cubic CoTi [Pm3̄m, No. 221] was studied in DFT-PBEsol, where its a equals 2.933 Å, its volumetric mass density equals 7.026 g/cm3 and its mean NN distance equals 2.540 Å. In the lab, it shows a = 2.994 Å (bcc, 298 K).
Within DFT-PBE, orthorhombic SnTiO₃ [Imma, No. 74] (remark: without LO-TO splitting) is found to have a top zone-centre optical mode of 744 cm^-1. Experiment gives SnTiO3 (R-3) a highest zone-centre phonon of 706 cm⁻¹ (powder, 300 K, Raman).
A nanosheet of Zr₂HfSnTe₈ (in-plane strain: -0.8%, biaxial) was studied in MACE-MPA-0 (machine-learned potential), where its strain energy equals 0.848 meV atom⁻¹ and its mean in-plane stress (σxx + σyy)/2 (negative in compression) equals -0.353 N/m.
Within DFT-r2SCAN, Mo (under 6 GPa) is found to have a density of states within about 0.2 eV of the Fermi energy of 0.570 states/eV per atom and an average band velocity magnitude at EF of 8.413 10⁵ m/s.
Within DFT-PBE, tetragonal Ti₂CdN₂ [P4mm, No. 99] (under 10 GPa) is found to have a density of states within about 0.2 eV of the Fermi energy of 0.430 states/eV per atom.
Within DFT (LDA), tetragonal MgScSe₂I [I4̄m2, No. 119] (under 1.5 GPa) (remark: without LO-TO splitting) is found to have a top zone-centre optical mode of 325 cm^-1.
Within DFT-PBEsol, hexagonal WMoN₂ [P6₃/mmc, No. 194] (ε = +3% along [11̄00], all other strain components zero) is found to have a mean NN distance of 2.170 Å, a distance from tungsten to the closest atom in its first coordination shell of 2.209 Å and a largest W–ligand distance in the first coordination shell of 2.214 Å.
Ba2HgB2O6 [R-3m] (at 8 GPa) was studied in DFT-PBE, where its volumetric strain equals -8.815 %.
Within PET-OMat-S (machine-learned potential), CuAu-ordered InGaSb₂ (under uniaxial strain of +0.8% in the [100] direction) is found to have a minimum optical phonon frequency ω_min at the Γ point (imaginary modes negative) of 40.16 cm^-1.
Within optB88-vdW, 2H-WSe₂ [P6₃/mmc, No. 194] (ε = -3.6% along [0001], all other strain components zero) is found to have a theoretical smallest direct gap of 1.395 eV. In experiments on unstrained WSe2 (P63/mmc), the smallest direct gap is 1.69 eV (0 K, reflectance of the A exciton).
Within r²SCAN+rVV10, FeI2 [P-3m1] (+2% uniaxial strain along [11-20]) is found to have a net spin moment of 0.0 μ_B/atom.
Within DFT-r2SCAN, orthorhombic Na₂GeO₃ [Cmc2₁, No. 36] (under 20 GPa) is found to have a volumetric mass density of 4.693 g/cm3, a mean NN distance of 1.878 Å, a distance from germanium to the closest atom in its first coordination shell of 1.719 Å, a largest Ge–ligand distance in the first coordination shell of 1.847 Å and a volumetric strain of -28.29 %. As measured, Na2GeO3 (Cmc21) at ambient pressure has a density of 3.31 g/cm³ (295 K).
rhombohedral Hf₄TiCN₄ [R3m, No. 160] was studied in MACE-MPA-0 (machine-learned potential), where its bulk modulus B equals 271 GPa.
luzonite Ga3AlAs4 [P-43m] (at 4 GPa) was studied in DFT-r2SCAN, where its total (electronic + ionic) dielectric constant equals 12.
Within DFT-PBEsol, rhombohedral Li₂TaNbO₆ [R3, No. 146] (under 8 GPa) is found to have a volumetric strain of -5.542 %.
orthorhombic Pb₂HfTiO₆ [Pmm2, No. 25] was studied in SevenNet-0 (machine-learned potential), where its V/N equals 14 Å^3/atom.
Within WC, tetragonal Mn₂CoPt [P4/mmm, No. 123] is found to have a net spin moment of 2.2 μ_B/atom.
Within DFT-PBE, orthorhombic AuAg₉In₂ [Cmmm, No. 65] (under 6 GPa) is found to have a density of states within about 0.4 eV of the Fermi energy of 0.288 states/eV per atom.
TiWO5 [Cc] (+1.6% biaxial strain in the (100) plane) was studied in PET-MAD-S 1.6 (machine-learned potential), where its V/N equals 12 Å^3/atom.
InNaO [P4/mmm] (-1% biaxial strain in the (001) plane) was studied in DFT-PBEsol, where its density of states within about 0.2 eV of the Fermi energy equals 0.215 states/eV per atom, its average band velocity magnitude at EF equals 6.076 10⁵ m/s, its strain energy equals 1.077 meV atom⁻¹ and its average in-plane stress (σxx + σyy)/2 (tensile > 0) equals -1.016 GPa.
cubic CsNaMnH₆ [F4̄3m, No. 216] was studied in DFT-PBE, where its formation enthalpy equals 0.0 eV per atom.
hexagonal Nb₂BAs [P6₃/mmc, No. 194] was studied in DFT-PBEsol, where its V/N equals 15 Å^3/atom.
rhombohedral Mg₅S₃Se₂ [R3m, No. 160] was studied in PET-OMat-S (machine-learned potential), where its shear modulus (VRH average) equals 16.50 GPa, its Young's modulus (Voigt–Reuss–Hill average) equals 44.53 GPa, its elastic stiffness coefficient c11 equals 73.63 GPa, its elastic stiffness coefficient c12 equals 41.33 GPa, its elastic stiffness coefficient c13 equals 33.84 GPa and its elastic stiffness coefficient c33 equals 78.95 GPa.
orthorhombic YNbO₄ [Imm2, No. 44] was studied in DFT-PBE, where its formation enthalpy equals -3.1 eV per atom.